compound, symmetry, case, expt., method, remark, volume per atom [A^3/atom]
UGa2, P6/mmm, -, volume 20.52 Å³/atom (diffraction), PET-OMat-S (machine-learned potential), doubtful: the cell's symmetry or starting geometry may have kept it from a lower structure, 19.0
La2Mn2Al2C, C2/m, spins alternating (010) planes, -, PBEsol, -, 18.9
SnSr2Cl8, C2/m, -, -, PBEsol, -, 27.6
CuPt-ordered GaInP2, -, "R3m ordered phase, 50% dissimilar pairs", -, r2SCAN, -, 22.9
K2MgH4, I4/mmm, -, volume 15.82 Å³/atom (diffraction), LDA, -, 14.4
vacancy-ordered double perovskite Cs2TeBr6, Fm-3m, -, volume 35.85 Å³/atom (diffraction), PBEsol+D3(BJ)-ATM+SOC, -, 33.2
B-V2O5, -, -, "V2O5 (Pmmn): volume 12.80 Å³/atom (292 K, diffraction)", PET-OMAD-S (machine-learned potential), -, 10.1
KSeO2F, P21/m, -, -, PBEsol, -, 17.9
Na6CrNi5O12, P-1, -, -, PBE+U, -, 10.3
GaTi3Zr3Hf, P3m1, -, -, r2SCAN, -, 19.8
GaAg2Ba, R-3m, -, -, r2SCAN, -, 26.5
Pt5Co3, P4/mmm, -, -, r2SCAN, -, 13.9